## ordered Cd0.5Zn0.5O [Pmm2], neutral zinc vacancy, 32-atom supercell, +1% in-plane biaxial strain, (100)-oriented in the ordered crystal's frame, pure-element reservoirs
DFT-r2SCAN results
remark: doubtful: it includes the strain energy of another functional's geometry
ΔEf: 5.93 eV

## Se4SnTi [P2/m], 2D form, layer number N = 1
PBE+D3(BJ) results
ΔEf: -0.58 eV/atom

## In3P2Sb [Imm2], (010) facet, 13.1 Å slab
DFT-PBE results
E_vac − E_VBM: 4.60 eV

## HfO8Si2Th [I-4m2]
DFT (LDA) results
mh* (harmonic average over directions): 1.192 m_0
Hill-averaged shear modulus GH: 79.85 GPa
E_Hill: 212.5 GPa
ω_max(Γ) of the simulation cell: 1014 1/cm
ΔH_mix relative to ThSiO4 (I41/amd) and HfSiO4 (I41/amd): 63.49 meV per atom
Hill-averaged Poisson ratio: 0.331

## TiW3Ge8 [Pm]
PET-MAD-S 1.6 (machine-learned potential) results
ΔEf: -0.04 eV/atom

## Ca2Cl3PSn [P4/mmm], neutral interstitial copper, 28-atom supercell, elemental reference states
DFT-PBE results
ΔEf: 2.95 eV

## GeTe, 2D form
PBE0@PBE results
E_vac − E_CBM: 2.91 eV

## scheelite-type CaF4Zn, (001) facet, 8.2 Å slab
HSE06@PBE results
E_vac − E_CBM: 2.75 eV

## Cd2HgSTe2 [Imm2], (010) facet, 8.9 Å slab
PBE0@PBE results
E_vac − E_CBM: 3.74 eV

## Pt3Se4S2 [R3], sheet, 1 layer
PBE+D3(BJ) results
remark: doubtful
E_vac − E_VBM: 5.66 eV

## fcc Au
DFT-PBE results
K0: 141 GPa
measured: bulk modulus = 173.2 GPa (fcc, 293 K)

## KNa4Cl5 [Immm], neutral Cl vacancy (site 3 of 3), 30-atom cell
DFT-PBEsol results
average nearest-neighbor outward relaxation at the defect site: -0.007 angstrom
maximum host-atom displacement Δr_max: 0.194 angstrom

## GeIn2O7Si [Cm]
DFT-PBEsol results
computed band-gap energy: 2.46 eV

## ordered W0.25Mo0.75SSe [P3m1], neutral sulfur vacancy (site 2 of 4), cell size N_atoms = 36
r²SCAN+D3(BJ) results
average nearest-neighbor outward relaxation at the defect site: 0.008 angstrom
maximum host-atom displacement Δr_max: 0.098 angstrom

## PbSe5Sn4 [I4/mmm], (100) facet, 8.5 Å slab
r²SCAN+rVV10 results
computed minimum direct band gap: 0.992 eV

## Ti3HfCN3 [R3m], neutral N-on-C antisite, 32-atom cell
DFT-PBE results
average nearest-neighbor outward relaxation at the defect site: 0.011 angstrom
maximum host-atom displacement Δr_max: 0.020 angstrom

## InN3Sc2 [Immm], (001) facet, 19.2 Å slab
DFT (LDA) results
E_vac − E_VBM: 4.09 eV

## CoNiSi4 [R-3m]
revTPSS results
density of states within about 0.4 eV of the Fermi energy: 0.192 states/eV per atom

## ordered Zr0.5Ti0.5N [P4/mmm], (110) facet, 4.5 Å slab
PET-OMAD-S (machine-learned potential) results
E_surf: 1.33 J m-2

## ordered Al0.75In0.25N [Pmmm]
DFT-PBE results
atomic volume: 9.8 A^3/atom

## Bi2O2Se [I4/mmm], neutral interstitial lithium, cell size N_atoms = 25
DFT-r2SCAN results
computed largest Eg near the Fermi energy: 0.836 eV
computed electronic gap between occupied and empty levels: 0.000 eV

## KCaCO3F [P-6m2], (11-20) surface, 7.7 Å film
r²SCAN+D3(BJ)-ATM results
E_vac − E_CBM: 1.40 eV

## Al6CoNi3Ru2 [Cmmm], neutral aluminum antisite on the nickel site (8-fold site), 36-atom supercell, elemental reference states
DFT-r2SCAN results
ΔEf: 1.44 eV

## chalcopyrite AgAlSe2, (110) facet, 8.5 Å slab
DFT-PBEsol results
remark: doubtful: it includes the strain energy of another functional's geometry
E_surf: 0.40 J m-2

## MgO6Zn5 [Cm], substitutional indium on the zinc site (site 1 of 5), sublattice concentration 1/15
MACE-MPA-0 (machine-learned potential) results
substitutional energy: 0.69 eV

## CdSb2Sn [I-42d], substitutional aluminum on the cadmium site, (001)-oriented, in-plane biaxial strain of +0.75%, 1 of 8 sites doped
DFT-PBEsol results
computed electronic gap between occupied and empty levels: 0.000 eV

## zinc-blende SeZn [F-43m]
DFT-PBEsol results
computed band-gap energy: 1.24 eV
measured: band gap = 2.7 eV (p-type)

## NiPt4Si5W2 [Pm]
SevenNet-l3i5 (machine-learned potential) results
Hill-averaged shear modulus GH: 41.49 GPa
E_Hill: 115.9 GPa
ω_max(Γ) of the simulation cell: 393.2 1/cm
Hill-averaged Poisson ratio: 0.397
speed of sound (longitudinal, polycrystalline): 4.404 km/s
transverse wave speed cT in a polycrystalline solid: 1.822 km/s

## Al5As6Ga [P3m1], neutral arsenic vacancy (site 6 of 6), cell size N_atoms = 36
DFT-PBEsol results
computed largest Eg near the Fermi energy: 0.511 eV
computed electronic gap between occupied and empty levels: 0.000 eV

## rock-salt InP [Fm-3m], (001) facet, 13.6 Å slab
DFT-r2SCAN results
work function: 4.72 eV
measured: InP (zincblende, F-43m): work function = 4.65 eV (5e+15 carriers per cm³, 300 K, n-type, photoemission)

## 2H-S2Ta, 2D form, 2-layer-thick film
PBE+D3(BJ) results
work function: 5.96 eV
measured: S2Ta (P63/mmc): work function = 5.6 eV

## CoCuSi4 [R-3m], (11-20) facet, 5.8 Å slab
PET-OMat-S (machine-learned potential) results
E_surf: 1.21 J m-2